Calculated properties

Formula  Space group  Method  Result  experiment
silver lead bromide AgPb<sub>5</sub>Br<sub>12</sub>  C2/m  r2SCAN+rVV10 shifted to the HSE06 gap  refractive index at long wavelengths 2.29; electronic permittivity 5.24; refractive index at 589 nm 2.37; birefringence at long wavelengths 0.199; birefringence at 589 nm 0.271; onset of direct absorption at 1 per μm 1.02 eV  -
CsLiTeBr6  P312  r2SCAN+rVV10 shifted to the HSE06 gap  refractive index at long wavelengths 2.06; electronic permittivity 4.25; refractive index at 589 nm 2.23; birefringence at long wavelengths 0.034; birefringence at 589 nm 0.059; Abbe number 7.3  -
Br<sub>6</sub>Rb<sub>2</sub>S  Fm-3m  r2SCAN+rVV10 shifted to the HSE06 gap  refractive index at long wavelengths 2.44; electronic permittivity 5.96; refractive index at 589 nm 2.95; onset of direct absorption at 1 per μm 2.35 eV; calculated onset above band gap 0.34 eV; onset of direct absorption at 10 per μm 2.43 eV  -
barium titanium oxide BaTi<sub>4</sub>O<sub>6</sub>  Pmm2  r2SCAN+U shifted to the HSE06 gap  refractive index at long wavelengths 3.82; electronic permittivity 14.6; refractive index at 589 nm 2.41; birefringence at long wavelengths 0.283; birefringence at 589 nm 0.635; onset of direct absorption at 1 per μm 0.64 eV  -
InBO<sub>3</sub> (indium borate)  Pnma  r2SCAN shifted to the HSE06 gap  refractive index at long wavelengths 1.77; electronic permittivity 3.15; refractive index at 589 nm 1.79; birefringence at long wavelengths 0.046; birefringence at 589 nm 0.049; Abbe number 54  InBO3 (R-3c): refractive index 1.8488 (in the basal plane, minimum-deviation prism)
hafnium nickel germanide HfNiGe  F-43m  r2SCAN shifted to the HSE06 gap  refractive index at long wavelengths 4.15; electronic permittivity 17.2; refractive index at 589 nm 5.49; onset of direct absorption at 1 per μm 1.70 eV; calculated onset above band gap 0.99 eV; onset of direct absorption at 10 per μm 1.85 eV  -
Cs<sub>2</sub>HfO<sub>12</sub>Te<sub>3</sub>  R-3m  r2SCAN shifted to the HSE06 gap  refractive index at long wavelengths 1.86; electronic permittivity 3.47; refractive index at 589 nm 1.90; birefringence at long wavelengths 0.042; birefringence at 589 nm 0.048; Abbe number 33  -
AlTe  P-6m2  r2SCAN+rVV10 shifted to the HSE06 gap  refractive index at long wavelengths 2.75; electronic permittivity 7.55; refractive index at 589 nm 3.05; birefringence at long wavelengths 0.169; birefringence at 589 nm 0.185; onset of direct absorption at 1 per μm 2.73 eV  -
GaLiSTe  Cc  r2SCAN shifted to the HSE06 gap  refractive index at long wavelengths 2.43; electronic permittivity 5.89; refractive index at 589 nm 2.61; birefringence at long wavelengths 0.072; birefringence at 589 nm 0.103; Abbe number 9.5  -
AgFSSr  P4/nmm  r2SCAN shifted to the HSE06 gap  refractive index at long wavelengths 2.20; electronic permittivity 4.83; refractive index at 589 nm 2.34; birefringence at long wavelengths 0.006; birefringence at 589 nm 0.050; onset of direct absorption at 1 per μm 2.35 eV  -
rubidium strontium zinc fluoride Rb<sub>3</sub>SrZn<sub>2</sub>F<sub>9</sub>  P-3m1  r2SCAN shifted to the HSE06 gap  refractive index at long wavelengths 1.47; electronic permittivity 2.17; refractive index at 589 nm 1.48; birefringence at long wavelengths 0.002; birefringence at 589 nm 0.002; Abbe number 99  -
Cs<sub>2</sub>SnF<sub>6</sub> (cesium hexafluorostannate)  P-3m1  r2SCAN shifted to the HSE06 gap  refractive index at long wavelengths 1.49; electronic permittivity 2.21; refractive index at 589 nm 1.50; birefringence at long wavelengths 0.012; birefringence at 589 nm 0.013; Abbe number 88  -
Cs<sub>2</sub>GeSe<sub>3</sub>  C2/m  r2SCAN+rVV10 shifted to the HSE06 gap  refractive index at long wavelengths 2.08; electronic permittivity 4.33; refractive index at 589 nm 2.19; birefringence at long wavelengths 0.142; birefringence at 589 nm 0.176; Abbe number 12  -
CrKSSe  R3m  r2SCAN shifted to the HSE06 gap  refractive index at long wavelengths 2.55; electronic permittivity 6.51; refractive index at 589 nm 2.88; birefringence at long wavelengths 0.274; birefringence at 589 nm 0.437; onset of direct absorption at 1 per μm 2.50 eV  -
F<sub>6</sub>Hg<sub>3</sub>O<sub>2</sub>Pu  Cmmm  r2SCAN+rVV10 shifted to the HSE06 gap  refractive index at long wavelengths 1.88; electronic permittivity 3.53; refractive index at 589 nm 1.92; birefringence at long wavelengths 0.251; birefringence at 589 nm 0.283; onset of direct absorption at 1 per μm 3.24 eV  -
BaGaH5  P21  r2SCAN shifted to the HSE06 gap  refractive index at long wavelengths 1.89; electronic permittivity 3.56; refractive index at 589 nm 1.94; birefringence at long wavelengths 0.014; birefringence at 589 nm 0.013; Abbe number 23  -
Rb2KGaBi2  Ibam  r2SCAN+rVV10 shifted to the HSE06 gap  refractive index at long wavelengths 3.13; electronic permittivity 9.81; refractive index at 589 nm 3.09; birefringence at long wavelengths 0.222; birefringence at 589 nm 0.936; onset of direct absorption at 1 per μm 0.76 eV  -
TlNiGaO4  Imma  r2SCAN+U shifted to the HSE06 gap  refractive index at long wavelengths 2.14; electronic permittivity 4.56; refractive index at 589 nm 2.24; birefringence at long wavelengths 0.026; birefringence at 589 nm 0.025; onset of direct absorption at 1 per μm 2.80 eV  -
C<sub>4</sub>F<sub>6</sub>O<sub>4</sub>Ru  P-1  r2SCAN+rVV10 shifted to the HSE06 gap  refractive index at long wavelengths 1.71; electronic permittivity 2.94; refractive index at 589 nm 1.81; birefringence at long wavelengths 0.345; birefringence at 589 nm 0.520; onset of direct absorption at 1 per μm 2.21 eV  -
barium strontium sulfide BaSrS<sub>2</sub>  P4/nmm  r2SCAN+rVV10 shifted to the HSE06 gap  refractive index at long wavelengths 2.09; electronic permittivity 4.37; refractive index at 589 nm 2.18; birefringence at long wavelengths 0.001; birefringence at 589 nm 0.001; Abbe number 16  -
sodium calcium bismuth chloride NaCa<sub>2</sub>BiCl<sub>8</sub>  P2/m  r2SCAN shifted to the HSE06 gap + SOC  refractive index at long wavelengths 1.84; electronic permittivity 3.40; refractive index at 589 nm 1.91; birefringence at long wavelengths 0.039; birefringence at 589 nm 0.043; Abbe number 17  -
AlGeS<sub>3</sub>Tl  P2<sub>1</sub>/m  r2SCAN shifted to the HSE06 gap  refractive index at long wavelengths 2.89; electronic permittivity 8.38; refractive index at 589 nm 3.37; birefringence at long wavelengths 0.274; birefringence at 589 nm 0.927; onset of direct absorption at 1 per μm 1.46 eV  -
hexagonal lanthanum oxide  -  r2SCAN shifted to the HSE06 gap  refractive index at long wavelengths 2.04; electronic permittivity 4.15; refractive index at 589 nm 2.08; birefringence at long wavelengths 0.025; birefringence at 589 nm 0.026; Abbe number 38  refractive index 2, electronic permittivity 4 (from refractive index squared)
Bi2MgTiO6  R3  r2SCAN shifted to the HSE06 gap  refractive index at long wavelengths 2.35; electronic permittivity 5.51; refractive index at 589 nm 2.44; birefringence at long wavelengths 0.088; birefringence at 589 nm 0.109; Abbe number 20  -